First-principles data

According to HSE06, LiAuI2 (lithium gold iodide) (space group P-42m, No. 111) has a calculated band gap of 2.35 eV.
At the HSE06 level, ZnAl2Te4 (space group P21/m) shows a calculated band gap of 2.13 eV.
At the HSE06 level, ScCuRaSe2S (space group Cmcm, No. 63) shows a calculated band gap of 1.63 eV.
At the r2SCAN level, CdSb (cadmium antimonide) (space group P2_1/c, No. 14) shows a mass density of 6.21 g/cm³, an energy relative to competing phases of 23 meV per atom and an atomisation energy per atom of 1.89 eV atom⁻¹. When CdSb (Pbca) is measured, the density is 6.66 g/cm³.
At the r2SCAN level, CsTaTe3 (cesium tantalum telluride) (space group P6_3/mmc, No. 194) shows a volume of 37.3 A^3/atom.
At the HSE06 level, FeTaO4 (iron tantalum oxide) (space group P2/c, No. 13) shows a calculated lowest direct bandgap of 4.05 eV.
According to r2SCAN+rVV10, Tl5Se2Cl (space group I4/mcm, No. 140) has a net magnetic moment μ of 0.00 μ_B/atom.
According to r2SCAN, intermetallic MnNiBi (space group F-43m, No. 216) has a mass density of 9.63 g/cm³, an energy relative to competing phases of 84 meV per atom, an atomisation energy per atom of 3.50 eV atom⁻¹ and a D(EF) of 0.32 per eV per atom.
At the PBE level, SrPdSb (strontium palladium antimonide) (space group Pnma, No. 62) shows a net magnetic moment μ of 0.00 μ_B/atom.
At the PBE level, Tb5Pt2Bi (space group I4/mcm) shows a mass density of 10.83 g/cm³, an energy relative to competing phases of 2 meV per atom and a D(EF) of 0.93 per eV per atom.
At the r2SCAN+U level, Cr4Si3F24 (space group R-3, No. 148) shows a ΔHf of -3.15 eV atom⁻¹.
At the r2SCAN+rVV10 level, BeHCl (space group Cmc2_1, No. 36) shows a volume of 14.2 A^3/atom.
According to HSE06, AuCs6SbTe (space group Imm2, No. 44) has a calculated lowest direct bandgap of 1.01 eV.
At the r2SCAN level, WNiSi (tungsten nickel silicide) (space group Cmcm, No. 63) shows a modulus of elasticity in shear of 156 GPa and an elastic modulus (E) of 398 GPa.
According to r2SCAN, Rb2AgRhF6 (rubidium silver rhodium fluoride) (space group Fm-3m, No. 225) has a ΔHf of -2.27 eV atom⁻¹.
At the r2SCAN level, Sr2MnGaO5 (strontium manganese gallium oxide) (space group Cmc2_1, No. 36) shows a maximum magnetic moment on an individual atom of 3.16 μB, a magnetization of 0.00 T and a magnetic energy difference ΔE = E_other − EFM (lowest-energy other order) of -36 meV per magnetic atom. As measured, Sr2MnGaO5 (Ima2) has an ordered moment of 3.16 μB (for Mn, neutron powder diffraction).
According to r2SCAN, Sr2SiS4 (space group P2_1, No. 4) has a net magnetic moment μ of 0.00 μ_B/atom.
According to r2SCAN+U+rVV10, VF2 (vanadium fluoride) (space group P2_12_12, No. 18) has a volume of 12.1 A^3/atom. Experimentally, VF2 (P42/mnm) has a volume of 12.44 Å³/atom (diffraction).
According to r2SCAN+rVV10, RbAuI2 (rubidium gold iodide) (space group C2/c, No. 15) has a net magnetic moment μ of 0.00 μ_B/atom.
At the r2SCAN level, intermetallic Co3GaSn2 (space group P6/mmm, No. 191) shows a mass density of 8.23 g/cm³, an energy relative to competing phases of 75 meV per atom, an atomisation energy per atom of 3.91 eV atom⁻¹ and a D(EF) of 0.39 per eV per atom.
According to r2SCAN+rVV10, CaPbC2O6 (space group R-3, No. 148) has a mass density of 4.61 g/cm³, an energy relative to competing phases of 19 meV per atom and an atomisation energy per atom of 5.77 eV atom⁻¹.
At the r2SCAN+rVV10 level, Ra3O2F4 (space group C2/m, No. 12) shows a calculated band gap of 3.52 eV.
At the r2SCAN level, TlLuF6 (thallium lutetium fluoride) (space group P-6m2, No. 187) shows a mass density of 9.06 g/cm³, an energy relative to competing phases of 94 meV per atom and an atomisation energy per atom of 4.57 eV atom⁻¹.
At the r2SCAN linear response, mean field level, BaFe2OSe2 (space group Pmmn) shows a molecular-field Néel point from a linear-response calculation of 747 K.
At the r2SCAN level, Rb4CuO4 (rubidium copper oxide) (space group Cm, No. 8) shows a volume of 20.2 A^3/atom.
According to r2SCAN, Y3Mn5O12 (space group Pm) has a ΔHf of -2.78 eV atom⁻¹.
At the r2SCAN+rVV10 level, RbOH (space group P4mm) shows a mass density of 3.85 g/cm³, an energy relative to competing phases of 46 meV per atom and an atomisation energy per atom of 3.41 eV atom⁻¹. Experiment gives RbOH (P21/m) a density of 3.203 g/cm³ (284 K).
According to HSE06, LiSrNbO4 (lithium strontium niobium oxide) (space group I-4, No. 82) has a volume of 14.7 A^3/atom.
According to r2SCAN+U+rVV10, AgMnF4 (space group C2/m) has a maximum magnetic moment on an individual atom of 3.31 μB, a magnetization of 0.00 T and a magnetic energy difference ΔE = E_other − EFM (lowest-energy other order) of -1 meV per magnetic atom.
At the r2SCAN level, L21 SnCuRh2 shows a volume of 14.6 A^3/atom. When it is measured, the volume is 14.51 Å³/atom (diffraction).
According to r2SCAN, intermetallic Mn5Fe2Ir9 (space group I4/mmm, No. 139) has a mass density of 16.14 g/cm³, an energy relative to competing phases of 49 meV per atom, an atomisation energy per atom of 5.90 eV atom⁻¹ and a D(EF) of 0.75 per eV per atom.
According to r2SCAN, ScOsO4 (space group P2/c) has a mass density of 7.28 g/cm³ and an atomisation energy per atom of 6.15 eV atom⁻¹.